Computed values

Compound & Space group & Case & Functional & Remark & Result & experiment \\
\hline
Cu2Al3 & P-3m1 & - & DFT-r2SCAN & - & unit-cell edge length a 4.102 angstrom; unit cell dimension c 4.9909 angstrom & a = 4.106, c = 5.094 Å (powder) \\
Ga–Sc co-doped polar o-phase Hf₀.₅Zr₀.₅O₂ (Pca2_1) with Ga on 3.12% and Sc on 3.12% of cation sites, compensated by vacancies on 1.56% of O sites & - & zero stress, one Hf₁₅Zr₁₅GaScO₆₃ special quasirandom structure (SQS) & r2SCAN+rVV10 & not checked against measurements & cell parameter a 5.238 angstrom; lattice constant b 5.033 angstrom; c-axis length 5.066 angstrom & - \\
polar orthorhombic (Pca21) ZrO₂ with Pb on 6.25% of the cation sites and compensating vacancies on 3.12% of the O sites & - & zero stress, one Zr₃₀Pb₂O₆₂ special quasirandom structure (SQS) & DFT-r2SCAN & not checked against measurements & cell parameter a 5.319 angstrom; lattice constant b 5.065 angstrom; c-axis length 5.135 angstrom & - \\
oxygen-deficient Ga-doped rutile TiO₂ (2 Ti-site Ga and 1 O vacancy in 16 f.u.) & - & lowest-energy configuration found, relaxed to zero stress, space group Cm, parent rutile axes with a ≤ b & DFT (LDA) & not checked against measurements & lattice parameter along the a axis 4.550 angstrom; lattice parameter b 4.550 angstrom; cell length c 2.927 angstrom; V per formula unit 30.30 Å3; maximum lattice angle deviation from 90° 0.9 deg & - \\
layered hexagonal AlN doped with 16.7 cat% Lu, held flat & - & on a wurtzite-phase (0001) template at +3% epitaxial strain, single quasirandom Al₄₀Lu₈N₄₈ supercell & DFT-r2SCAN & not checked against measurements & cell parameter a 3.308 angstrom; c-axis length 4.423 angstrom & - \\
polar orthorhombic ZrO₂ with Ti substituting for 6.25% of the cations & - & (001) film, ε_xx = ε_yy = +1%, single SQS cell (Zr₃₀Ti₂O₆₄) & DFT (LDA) & not checked against measurements & cell parameter a 5.253 angstrom; lattice constant b 5.045 angstrom; c-axis length 4.983 angstrom & - \\
wurtzite GaN co-doped with Mg (16.7% of cation sites) and Ti (16.7% of cation sites) & - & zero stress, one Ga₃₂Mg₈Ti₈N₄₈ special quasirandom structure (SQS) & r2SCAN+rVV10 & not checked against measurements & cell parameter a 3.229 angstrom; c-axis length 5.176 angstrom & - \\
anatase TiO2 with 2 La for Ti and 1 O vacancy in 12 formula units & - & lowest arrangement found, stress-free, space group P1, the ideal anatase cell's axes a ≤ b & r2SCAN+rVV10 & not checked against measurements; the anatase cell is partly reconstructed & lattice parameter along the a axis 3.539 angstrom; lattice parameter b 3.665 angstrom; cell length c 11.260 angstrom; V per formula unit 36.17 Å3; maximum lattice angle deviation from 90° 5.5 deg & - \\
wurtzite ZnO doped with 50% Mg on the cation sites & - & (0001) film, ε_xx = ε_yy = 0%, single SQS cell (Zn₂₄Mg₂₄O₄₈) & DFT-PBEsol & not checked against measurements & cell parameter a 3.255 angstrom; c-axis length 5.155 angstrom & - \\
layered hexagonal GaN doped with 33.3 cat% La, held flat & - & zero stress, one Ga₃₂La₁₆N₄₈ special quasirandom structure (SQS) & DFT (LDA) & not checked against measurements & cell parameter a 3.560 angstrom; c-axis length 5.197 angstrom & - \\
wurtzite AlN co-doped with Sr (4.17% of cation sites) and Zr (4.17% of cation sites) & - & zero stress, one Al₄₄Sr₂Zr₂N₄₈ special quasirandom structure (SQS) & r2SCAN+rVV10 & not checked against measurements & cell parameter a 3.163 angstrom; c-axis length 5.025 angstrom & - \\
RhBi₃ & Pnma & cell setting with b < a < c & DFT-r2SCAN & without dispersion, so weakly bound layers or chains may lie too far apart & unit-cell edge length a 8.864 angstrom; lattice parameter b 4.374 angstrom; unit cell dimension c 11.461 angstrom & - \\
Sc₂RuIn & P4/mmm & - & RPBE & - & unit-cell edge length a 3.325 angstrom; unit cell dimension c 7.328 angstrom & a = 3.303, c = 7.052 Å (293 K, diffraction) \\
tantalum dihydride (TaH₂) & Fm-3m & - & DFT-r2SCAN & - & unit-cell edge length a 4.511 angstrom & - \\
rock-salt Al₀.₇₅Sc₀.₂₅N doped with 12.5 at.% Gd (cation basis) & - & zero stress, one Al₃₀Sc₁₂Gd₆N₄₈ special quasirandom structure (SQS) & DFT (LDA) & not checked against measurements & cell parameter a 4.290 angstrom & - \\
cubic rocksalt (B1) GaN with magnesium and tantalum substituting 33.3% and 16.7% of the cations, respectively & - & zero stress, one Ga₂₄Mg₁₆Ta₈N₄₈ special quasirandom structure (SQS) & DFT (LDA) & not checked against measurements & cell parameter a 4.266 angstrom & - \\